PET-OMat-S+D3(BJ) (machine-learned potential) gives Cu2CdGeTe4 [I-42m] (on the lattice of Cu2ZnGeTe4) (remark: without LO-TO splitting) a highest-frequency Γ mode without LO–TO splitting of 246 cm⁻¹.

MACE-MPA-0 (machine-learned potential) gives monoclinic Ge5Si3 [Pm] (remark: without LO-TO splitting) a highest-frequency Γ mode without LO–TO splitting of 333 cm⁻¹.

PET-MAD-S 1.6 (machine-learned potential) gives tetragonal TiAg2In4 [P4/mmm] (remark: without LO-TO splitting) a highest-frequency Γ mode without LO–TO splitting of 187 cm⁻¹.

DFT (r2SCAN) predicts that bixbyite Ga2O3 (at 4.5 GPa) (remark: without LO-TO splitting) has a highest-frequency Γ mode without LO–TO splitting of 743 cm⁻¹. When Ga2O3 (monoclinic beta, C2/m) at ambient pressure is measured, the highest zone-centre phonon is 766.7 cm⁻¹ (single crystal, 300 K, Raman scattering).